| formula | symmetry | case | experiment | method | remark | result |
|---|---|---|---|---|---|---|
| inverse Heusler AlCoMn$_2$ | - | (110)-oriented surface, 4.0-Å-thick slab | - | PBE | - | largest on-site spin moment 3.944 μ_B |
| ordered MoSe$_{0.5}$S$_{1.5}$ | Cm | two-dimensional crystal, 2 layers thick | - | PBE+D3(BJ) | - | cleavage energy E$_{cl}$ 0.5 J/m^2 |
| AlY$_2$ScO$_6$ | P$\bar{6}$m2 | (11$\bar{2}$0)-oriented surface, 5.3-Å-thick slab | - | r²SCAN+D3(BJ) | - | surface energy 1.5 J/m^2 |
| Zr2PtZn | P4mm | Al substituting for Zn, 25% Al | - | r2SCAN | - | mean density of states in a window of roughly ±0.4 eV centred on E$_F$ 0.543 states/eV per atom |
| rutile SnO2 | P42/mnm | (100) surface, 7.2 Å film | SnO2 (rutile, P42/mnm): ionisation energy 8.5 eV | PBEsol | - | valence band maximum below the vacuum level 8.0 eV |
| rock salt HfN | - | (001)-oriented surface, 6.8-Å-thick slab | - | r2SCAN | - | mean density of states in a window of roughly ±0.2 eV centred on E$_F$ 0.323 states/eV per atom |
| ordered In$_{0.25}$Ga$_{0.75}$As$_{0.75}$Sb$_{0.25}$ | Cm | (010)-oriented surface, 6.2-Å-thick slab | - | PBEsol | - | surface energy 0.6 J/m^2 |
| NiCoFeMn | Pmm2 | - | - | MEAM (force field) | - | lowest zone-center optical phonon frequency (negative if imaginary) 120.9 cm-1 |
| La3YO6 | Cm | N substituting for O (site 5 of 6), 8.33% N | - | mBJ | - | net spin magnetic moment per cell 1 μ_B; largest on-site spin moment 0.554 μ_B |
| CdZnS2 | R3m | (11-20) surface, 7.9 Å film | - | vdW-DF-cx | - | conduction band minimum below the vacuum level 4.1 eV |
| NbZrHfN$_3$ | Imm2 | (010)-oriented surface, 4.5-Å-thick slab | - | PBEsol | - | mean distance to the closest neighbouring atom 2.188 angstrom; geometric slab thickness excluding atomic radii 2.613 angstrom; smallest interatomic separation 2.121 angstrom |
| ordered W$_{0.5}$Mo$_{0.5}$ | P2$_1$/m | (001)-oriented surface, 10.3-Å-thick slab | - | PET-OMAD-S (machine-learned potential) | - | surface energy 3.6 J/m^2 |
| Mo$_2$Ti | Fmmm | (010)-oriented surface, 9.1-Å-thick slab | - | PET-OMAD-S (machine-learned potential) | - | surface energy 2.5 J/m^2 |
| monoclinic AlCl₃ | C2/m | two-dimensional crystal, layer count 1 | - | rSCAN | - | conduction band minimum below the vacuum level 2.1 eV |
| ordered Ga$_{0.5}$Al$_{0.5}$Sb | R3m | (11$\bar{2}$0)-oriented surface, 11.0-Å-thick slab | - | PBE | - | conduction band minimum below the vacuum level 4.1 eV |
| Al$_8$Co$_3$ | C2/m | - | - | PBE | - | mean density of states in a window of roughly ±0.4 eV centred on E$_F$ 0.414 states/eV per atom |
| ordered MgS$_{0.25}$Te$_{0.75}$ | P3m1 | neutral magnesium-site vacancy (V$_{\mathrm{Mg}}$) (site 2 of 4), calculated in a cell of 32 atoms | - | PBE | doubtful: the moment doesn't fit the electron count, so bands are partly filled on this k-mesh | calculated maximum gap around the Fermi energy 1.844 eV; calculated E$_{LUMO}$ − E$_{HOMO}$ 0.000 eV |
| YScInN3 | Imm2 | neutral Sc-on-Y antisite, 30-atom cell, from the pure elements | - | PBE | doubtful: it includes the strain energy of another functional's geometry | defect formation enthalpy ΔH$_f$ -0.6 eV |
| BiSb$_3$Te$_6$ | Cm | two-dimensional crystal, 1-layer-thick film | - | PBE+D3(BJ) | - | conduction band minimum below the vacuum level 3.9 eV |
| Cu$_2$PdO$_4$ | C2/c | - | - | HSE03 | - | calculated E$_{LUMO}$ − E$_{HOMO}$ 0.085 eV |
| AlCoRuTa | P4mm | nickel substituting for ruthenium (Ni$_{\mathrm{Ru}}$), 1 of 8 replaced | - | r²SCAN+rVV10 | - | mean density of states in a window of roughly ±0.4 eV centred on E$_F$ 0.605 states/eV per atom |
| LaBiScAlO6 | R3 | - | - | HSE06 | - | calculated VBM–CBM gap 4.2 eV |
| ordered Ba$_{0.5}$Sr$_{0.5}$HfO$_3$ | I$\bar{4}$2m | - | - | PBE | - | volume per atom 14 Å^3/atom |
| CuPt-type In$_{0.5}$Ga$_{0.5}$P | - | (11$\bar{2}$0)-oriented surface, 8.0-Å-thick slab | bulk In0.5Ga0.5P (R3m): band gap 1.8 eV (spontaneously ordered sample, approximate value) | PBEsol+D3(BJ) | - | calculated VBM–CBM gap 1.3 eV |